DFT results

HSE12s run on K2CeCuAgS4 in Cm finished: computed VBM–CBM gap = 1.5 eV
rev-vdW-DF2 run on rutile WO2 in P42/mnm, (101) surface, 7.1 Å film finished: computed VBM–CBM gap = 0.0 eV
hybrid DFT (HSE06) run on C2Ge2Nb3Ti in P3m1, no. 156 finished: computed VBM–CBM gap = 0.0 eV
OFR2 run on rock-salt zirconium(III) nitride finished: computed VBM–CBM gap = 0.0 eV; vs experiment: band gap = 0 eV (NaCl type, a metal, no gap)
hybrid DFT (HSE06) run on AgIn5 in Cmmm, no. 65 finished: computed VBM–CBM gap = 0.0 eV
r2SCAN+rVV10 run on Br6Cs2MnSr in P-3m1, no. 164, (10-10) face, 20.0 Å film finished: computed VBM–CBM gap = 3.0 eV
RS-DDH run on lanthanum lutetium oxide in C2/m, no. 12 finished: computed VBM–CBM gap = 6.0 eV; vs experiment: LaLuO3 (Pnma): optical gap = 5.6 eV (at an unstated temperature, on a single crystal)
HISS+SOC run on As4Ga4InN in Cm, no. 8, (010) face, 3.9 Å film finished: computed VBM–CBM gap = 2.8 eV
TASK run on GaPt2SbZr2 in I-42d, no. 122, (110) face, 8.8 Å film finished: computed VBM–CBM gap = 0.0 eV
HISS run on Cd5S3SeTe in Imm2, no. 44 finished: computed VBM–CBM gap = 1.7 eV
DFT (LDA) run on Mg6O2S3SeTe2Zn2 in Pmm2, no. 25 finished: computed VBM–CBM gap = 0.0 eV
hybrid DFT (HSE06) run on CoGeNi in P-62m, no. 189, (10-10) face, 5.7 Å film finished: computed VBM–CBM gap = 0.0 eV
DFT (r2SCAN) run on NiTl6 in P4/mmm, no. 123 finished: computed VBM–CBM gap = 0.0 eV
HSE06+D3(BJ) run on HfZrTaTe6 in Cm finished: computed VBM–CBM gap = 0.0 eV
DFT (PBEsol) run on Au2Si2Th in I4/mmm, no. 139, (100) face, 6.5 Å film finished: computed VBM–CBM gap = 0.0 eV
HISS run on Lu2O7Zr2 in C2/m, no. 12, (110) face, 16.3 Å film finished: computed VBM–CBM gap = 5.7 eV
hybrid DFT (HSE06) run on Be2MgS5Zn2 in R3m, no. 160 finished: computed VBM–CBM gap = 3.9 eV
DFT (PBEsol) run on ZrTi2Nb6 in C2/m, (100) surface, 9.6 Å film finished: computed VBM–CBM gap = 0.0 eV
DFT (LDA) run on ordered AlP0.4Sb0.6 in R3m, no. 160, (11-20) face, 4.2 Å film finished: computed VBM–CBM gap = 1.8 eV
optB86b-vdW run on CuIrS2 in C2/m, (001) surface, 12.2 Å film finished: computed VBM–CBM gap = 0.3 eV
rVV10 run on Ir2PdY4 in R-3m, no. 166, (10-11) face, 8.2 Å film finished: computed VBM–CBM gap = 0.0 eV
MS-B86bl run on AgAu2SrZn2 in P-3m1, no. 164, (10-10) face, 11.6 Å film finished: computed VBM–CBM gap = 0.0 eV
hybrid DFT (HSE06) run on Ba2MgAu, (110) film, about 8 Å thick (on the ordered crystal's own axes) finished: computed VBM–CBM gap = 0.0 eV
HISS+SOC run on LaSiZn in I-4m2, no. 119 finished: computed VBM–CBM gap = 0.0 eV